Computed values

Cs3ScI6 (P21/c), no spin / r2SCAN+U+rVV10 / formation energy: -1.64 eV/atom
sodium lead samarium oxide (NaPbSmO4) (P4122, tetragonal) / HSE06 hybrid DFT / formation energy: -1.93 eV/atom
Ca4SiO2 (P4/nmm) / r2SCAN meta-GGA / formation energy: -2.02 eV/atom
Si3N4 (silicon nitride) (Pmn21, orthorhombic) / r2SCAN meta-GGA / formation energy: -1.15 eV/atom [observed: Si3N4 (P63): formation enthalpy -828 kJ/mol (powder, 298.15 K, fluorine combustion calorimetry)]
gold iridium telluride (Au2Ir2Te5) (P21/m, monoclinic) / r2SCAN+rVV10 / formation energy: -0.17 eV/atom
zinc iron oxide (ZnFeO2) (Pmc21, orthorhombic) / r2SCAN+U / formation energy: -1.53 eV/atom
ruthenium iridium oxide (RuIrO5) (P-1, triclinic) / r2SCAN+rVV10 / formation energy: -0.93 eV/atom
Y2Ge3N4 (P-3m1, trigonal) / r2SCAN meta-GGA / formation energy: -0.43 eV/atom